- CoCuAl2 in Cmme, #67: PBEsol DOS within ~0.2 eV of EF 0.113 states/eV per atom
- RuPd in P4/mmm, #123: LDA DOS within ~0.2 eV of EF 1.556 states/eV per atom, mean Fermi velocity ⟨vF⟩ 3.751 10⁵ m/s
- SiGe5 in I-4m2, #119: PBEsol formation energy from the elements 0.0 eV atom⁻¹
- TlPbCr2F9 in C2/c, #15: PBE+U lattice constant a 7.780 Å, lattice constant b 12.77 Å, c-axis length 7.955 Å, conventional-cell β 95.70 deg
- ordered Sn0.5Si1.5GeC in Cm, #8, under biaxial strain of -0.5% in the (001) plane: r2SCAN d_max from Si to its first coordination shell 2.102 Å, lattice strain perpendicular to the (001) planes 0.317 %
- KCr3O8 in C2/m, #12: CHGNet 0.3.0 (machine-learned potential) average volume per atom 16 Å3/atom [experimental value: volume 14.85 Å³/atom (diffraction)]
- rock-salt boron nitride: LDA formation energy from the elements 0.1 eV atom⁻¹ [experimental value: BN (hexagonal (graphite-like), P63/mmc): formation enthalpy -254 kJ/mol]
- Sr2OCl2 in Cmmm, at 1.5 GPa: revPBE average electron effective mass 0.68 m_e
- SrAu2 in P6/mmm, #191: PET-OMAD-S (machine-learned potential) formation energy from the elements -0.7 eV atom⁻¹
- ordered MoS0.5SeTe0.5 in P3m1, #156, under biaxial strain of +1.6% in the (0001) plane: PBE+D3(BJ) lowest zone-center optical phonon frequency (negative if imaginary) 31.48 cm⁻¹
- ordered Ta0.5Nb0.5C in Fd-3m, #227: r2SCAN DOS within ~0.4 eV of EF 0.321 states/eV per atom, total energy with respect to the R-3m-ordered phase -0.085 meV/atom
- Li2Ca in Fd-3m, #227: MACE-MPA-0 (machine-learned potential) formation energy from the elements 0.0 eV atom⁻¹ [experimental value: Li2Ca (P63/mmc): formation enthalpy -8.099 kJ/mol (solution calorimetry in liquid Al)]